Calculated properties

DFT-r2SCAN predicts that cubic double perovskite WCdSr2O6 has an E_f of -2.6 eV per atom.

PBE0 gives silica (SiO2) (Pna21, orthorhombic) a calculated lowest direct bandgap of 8.186 eV. As measured, SiO2 (P42/mnm) has an optical gap of 8.75 eV (single crystal, 290 K, optical absorption threshold).

DFT-PBE gives the lanthanum bismuth aluminum oxide LaBiAl2O6 (R32, rhombohedral) (+3.38% shear strain between [1-100] and [0001]) (remark: doubtful: the cells may differ in a second way, such as a distortion that only some of them made, so their differences needn't come from the stated change) an average electron effective mass of 0.35 m₀.

DFT-PBE predicts that LiNaClBr (R3m, rhombohedral) (at 1.5 GPa) (remark: without LO-TO splitting) has an ω_max(Γ) of 304 cm-1.

DFT-r2SCAN gives tetragonal strontium stannate (remark: doubtful) a hole eff. mass (directional harmonic avg.) of 1.799 m₀.

DFT-PBEsol predicts that Ti3NbC2Si2 (Pmm2, orthorhombic) has an E_f of -0.3 eV per atom.

DFT-r2SCAN predicts that B2 cobalt aluminide (Pm-3m, cubic) (at 5 GPa) has a mean density of states in a window of roughly ±0.2 eV centred on E_F of 0.329 states/eV per atom and a melting temperature T_m of 2600 K. Experimentally, CoAl (Pm-3m) at ambient pressure has a melting point of 1650 °C (solidus).

rev-vdW-DF2 gives Pb2SiC (Pmm2, orthorhombic) (-3.6% uniaxial strain along [001], other dimensions held) an average nearest-neighbor distance ⟨d_NN⟩ of 2.231 Å, a minimum first-shell distance around Pb of 2.410 Å and a longest Pb–X distance (X = first-shell neighbor) of 3.172 Å.

PBE+D3(BJ) predicts that GaNaSeTe (P3m1, trigonal) has a mean density of states in a window of roughly ±0.2 eV centred on E_F of 0.527 states/eV per atom.

PET-OMat-S (machine-learned potential) gives the aluminum hafnium zirconium carbide Al4HfZrC5 (R3m, rhombohedral) (remark: without LO-TO splitting) an ω_max(Γ) of 777 cm-1.

DFT-PBEsol gives SnGe3Si2N8 (Pm, monoclinic) (+0.8% uniaxial strain along [010]) an atomic volume of 12 Å³ per atom.

DFT-PBEsol gives HgFeAl4S8 (F-43m) a mean density of states in a window of roughly ±0.4 eV centred on E_F of 0.202 states/eV per atom, a spin polarisation near the Fermi level of -97.84 % and a highest spin magnetic moment among all atomic sites of 3.244 μB.